Computed values

Au2CuSn3 in #164; r²SCAN (remark: doubtful: it includes the strain energy of another functional's geometry); heat of formation -0.10 eV per atom
CaCd5O6 in #12, substitutional S impurity at the O site (S_O) (next to 2 Ca and 4 Cd), 1 out of 12; HSE; calculated widest band gap in the vicinity of the Fermi level 1.085 eV; calculated ε(lowest unoccupied) − ε(highest occupied) 1.085 eV
CsRb in P21/m, (010) surface, 12.6 Å film; GGA-PBEsol; work function 2.18 eV
alpha-quartz germanium dioxide (0001) surface, thickness t = 11.3 Å; r²SCAN; electron affinity 4.88 eV
zinc-blende InSb in F-43m; GGA-PBEsol (remark: doubtful); C11 56.35 GPa; C12 35.77 GPa [expt.: C11 = 65.9 GPa (zincblende), C12 = 36.6 GPa (single crystal)]
TaNbC2 in P3m1, neutral Ta vacancy, 36-atom cell; GGA-PBE; density of states within about 0.4 eV of the Fermi energy 0.586 states/eV per atom
CuPt-ordered Ga2PAs in R3m, (11-20) surface, 5.9 Å film; PBE0@PBE; calculated energy band gap 1.50 eV [expt.: bulk Ga2PAs (alloy, F-43m): band gap = 2.0 eV (300 K)]
YIn2AlO6 in #146; r²SCAN; mass density 6.085 g/cm3; avg. NN distance r_NN 2.008 angstrom; cell length a 5.387 angstrom; c 14.38 angstrom; mean nearest-neighbour (NN) distance of yttrium for a coordination number of 6 2.275 angstrom; mean nearest-neighbour (NN) distance of indium for a coordination number of 6 2.206 angstrom
rosiaite (lead metaantimonate), (11-20) surface, thickness t = 5.4 Å; HSE06@PBE; calculated minimum direct energy gap 3.943 eV
In2GaSb2As (0 1 0) surface in #8, thickness t = 4.5 Å; GGA-PBEsol; electron affinity 3.64 eV
Co2NiAl3 in #164, neutral Ni-site vacancy (V_Ni), calculated in a cell of 36 atoms; r²SCAN+rVV10; density of states within about 0.4 eV of the Fermi energy 0.370 states/eV per atom; spin polarization near E_F 14.41 %; maximum site-projected spin moment 0.881 μ_B
TiZnGa2 in P4/mmm; GGA-PBE; cell length a 3.969 angstrom; c 3.879 angstrom
ordered PbS0.2Se0.8 (1 1 0) surface in #139, thickness t = 6.1 Å; PW91; electron affinity 3.07 eV
Al2InN3 (10-10) surface in #164, thickness t = 10.5 Å; PBE+D3(BJ) (remark: doubtful: it includes the strain energy of another functional's geometry); surface energy per unit area 3.27 J/m²
ordered In0.2Al0.8P0.5Sb0.5 in #8; GGA-PBE; volume 26.2 Å^3/atom
inverse Heusler Mn2CoSi, neutral Co-site vacancy (V_Co), calculated in a cell of 32 atoms; GGA-PBE (remark: doubtful: the average over energy may be far from the value at the Fermi level itself, and can even change the other way); spin polarization near E_F 69.82 %
Ti4C3 in #12, biaxially strained by +3% in the (10-10) plane; AM05; density of states within about 0.4 eV of the Fermi energy 0.621 states/eV per atom
Zr2Ti3 in Cm, neutral Zr vacancy (next to 6 Ti and 6 Zr), 30-atom cell, Ti-rich; r²SCAN+rVV10 (remark: doubtful: it includes the strain energy of another functional's geometry); formation enthalpy 2.14 eV
hcp Cu in P63/mmc, Co substituting for Cu, 1 in 36; PET-OMat-S (machine-learned potential); substitutional energy 0.66 eV
YSc2N3 in I4/mmm, (110) surface, 9.3 Å film; PET-OMAD-S (machine-learned potential); surface energy per unit area 1.12 J/m²
BaSrAu10 in P6/mmm; GGA-PBE (remark: doubtful: it includes the strain energy of another functional's geometry); heat of formation -0.43 eV per atom
LiBiBa6N2 in #187; PBEsol+D3(BJ) (remark: doubtful: it includes the strain energy of another functional's geometry); heat of formation -0.59 eV per atom
antimony trisulfide (Sb2S3) in #166, atomically thin sheet, 1L nanosheet; HSEsol; calculated minimum direct energy gap 1.361 eV [expt.: bulk Sb2S3 (Pnma): smallest direct gap = 1.72 eV (single crystal, direct, optical absorption)]
cubic indium nitride; r²SCAN; volume 15.7 Å^3/atom [expt.: InN (P63mc): volume = 15.39 Å³/atom (diffraction)]
Rh2Bi in #225; r²SCAN; density of states within about 0.4 eV of the Fermi energy 0.469 states/eV per atom
aluminum tantalate (AlTaO4) in #12, (1 1 0) surface, thickness t = 10.9 Å; PET-OMAD-S+D3(BJ) (machine-learned potential); surface energy per unit area 1.30 J/m²
silver fluorosulfate (AgSO3F) in #12, atomically thin sheet, 1L nanosheet; HSE06@PBE; valence band maximum below the vacuum level 8.10 eV
4H hexagonal silver; DFT-LDA; density of states within about 0.2 eV of the Fermi energy 0.280 states/eV per atom; mean carrier speed at the Fermi energy 13.53 10⁵ m/s
Y2Sc2InN5 in I4/mmm, C substituting for N (next to 5 Sc and 1 Y), 20% C; GGA-PBE; calculated ε(lowest unoccupied) − ε(highest occupied) 0.000 eV
silver sulfide (Ag2S) in #63; GGA-PBEsol; volume 19.4 Å^3/atom [expt.: Ag2S (P21/c): volume = 18.90 Å³/atom (diffraction)]
ordered Sc0.5Al0.5N in #12; r²SCAN+D3(BJ); Γ-point frequency of the computational cell's topmost phonon branch 742.4 1/cm
ordered LiGa0.5Al0.5O2 (0 1 0) surface in #12, thickness t = 7.2 Å; MACE-MPA-0 (machine-learned potential); surface energy per unit area 1.64 J/m²